DFT results

Y8Zr4Co5Al (space group Immm) / r2SCAN / rigidity modulus: 33 GPa / Young's modulus: 86 GPa
Ga2TeSe (space group R3m) / HSE06+D3 / calculated direct band gap: 1.07 eV / calculated band gap in the presence of spin-orbit coupling: 0.92 eV / density: 5.49 g/cm³ / energy relative to competing phases: 33 meV per atom [experimental value: GaTe0.5Se0.5 (alloy, monoclinic, C2/m): band gap 1.8 eV (nanostructure, photoluminescence)]